Simulation summary

Within PBE0, HfSn₂S₃Se₃ (R3, No. 146) is found to have a calculated smallest direct gap of 2.253 eV. Within GW (G₀W₀@r²SCAN), HP1-SiS₂ (+2.4% shear deformation between [010] and [100]) is found to have a calculated smallest direct gap of 5.264 eV. Within DFT (r2SCAN), C₂P₂O₆S₂ (C2/c, No. 15) (at 6 GPa) is found to have a calculated smallest direct gap of 2.078 eV. Within hybrid DFT (HSE06), Cs₂SiF₆ (Fm3̄m, No. 225) is found to have a calculated smallest direct gap of 9.394 eV. Within PBE0, Sc₃GaSe₃S₃ (R3, No. 146) (with the lattice vectors of Sc₃InSe₃S₃) is found to have a calculated smallest direct gap of 2.897 eV. AuBi₃O₆ (P2/m, No. 10) was studied in mBJ, where its calculated smallest direct gap equals 1.931 eV. Within r²SCAN+D3(BJ), CIN (Pmmn, No. 59) (remark: doubtful: it relaxed to a cell whose proportions differ from the given one's by over 8%) is found to have a calculated smallest direct gap of 4.356 eV. Within hybrid DFT (HSE06), GaAl₄P₂As₃ (R3m, No. 160) (+1.8% shear deformation between [112̄0] and [0001]) is found to have a calculated smallest direct gap of 2.505 eV, a total energy per atom referenced to zero strain of 0.955 meV atom⁻¹ and a τ of 0.766 GPa. Within DFT (r2SCAN), 2H-WSe2 (P63/mmc) (+2.25% shear strain between [11-20] and [1-100]) is found to have a calculated smallest direct gap of 1.591 eV. When unstrained WSe2 (2H, P63/mmc) is measured, the smallest direct gap is 1.71 eV (77 K, A exciton transition energy, exciton binding not added). Within DSH, Cd₂ZnC₁₀N₄O₈H₁₄Cl₄ (P1̄, No. 2) is found to have a calculated smallest direct gap of 6.390 eV. Within GW (G₀W₀@HSE06), MgGaF₅ (C2/c, No. 15) (under biaxial strain of -2.4% in the (100) plane) is found to have a calculated smallest direct gap of 10.80 eV. SrCa₄MgSe₆ (C2/m, No. 12) was studied in DSH, where its calculated smallest direct gap equals 4.053 eV and its median optical transition energy equals 7.421 eV. Sr2MgBN3 (P4/mmm) was studied in sX-LDA, where its calculated smallest direct gap equals 1.109 eV. Ag4CdHgBr8 (Amm2) was studied in DFT-LDA, where its calculated smallest direct gap equals 0.871 eV. LaKF4 (P4/mmm) (on the lattice of LaAgF4) was studied in WC, where its calculated smallest direct gap equals 6.905 eV. Within PBE0, Sn₄Ge₄SeSTe₆ (Pm, No. 6) (under biaxial strain of -1% in the (001) plane) is found to have a calculated smallest direct gap of 1.096 eV. Within hybrid DFT (HSE06), Cs₅AuO₂Te (P4/mmm, No. 123) (ε = +1.5% along [001], all other strain components zero) is found to have a calculated smallest direct gap of 2.180 eV, a median optical transition energy of 6.918 eV, a total energy per atom referenced to zero strain of 0.856 meV atom⁻¹ and a uniaxial stress (tension positive) of 0.505 GPa. Within hybrid DFT (HSE06), TeOBr₄ (I4/m, No. 87) (with the lattice vectors of WOBr₄) is found to have a calculated smallest direct gap of 1.030 eV. Within hybrid DFT (HSE06), TlAu2PO4 (I-42m) (on the lattice of KAu2PO4) is found to have a calculated smallest direct gap of 2.103 eV and a median optical transition energy of 7.286 eV. Within DD-r²SCANH, Ta₂O₅ (C2/m, No. 12) (uniaxial strain ∥ [001]: +0.8%) is found to have a calculated smallest direct gap of 6.148 eV. Measurements on unstrained Ta2O5 (Amm2) find a band gap of 4.0 eV (powder, diffuse reflectance). Within evGW@r²SCAN, LiSr₄TaNb₂O₁₂ (I4/mmm, No. 139) is found to have a calculated smallest direct gap of 5.084 eV. C₄H₈N₂S₃ (P2₁, No. 4) (at 3 GPa) was studied in DD-r²SCANH, where its calculated smallest direct gap equals 3.132 eV. Within vdW-DF3-opt2, KHgF3 (Pm-3m) is found to have a calculated smallest direct gap of 2.922 eV. CdSnO₃ (R3̄c, No. 167) (+2% (0001) biaxial strain, out-of-plane dimension fixed) was studied in DD-r²SCANH, where its calculated smallest direct gap equals 2.543 eV and its median optical transition energy equals 9.708 eV. Measurements on unstrained CdSnO3 (Pnma) find a band gap of 3.0 eV (powder).